DFT results

As measured, SeO2 (P42/mbc) has a volume of 14.75 Å³/atom (286 K, diffraction). With r²SCAN+rVV10, we obtain for SeO$_2$ (selenium dioxide) in No. 6 a volume of 15.7 Å3/atom.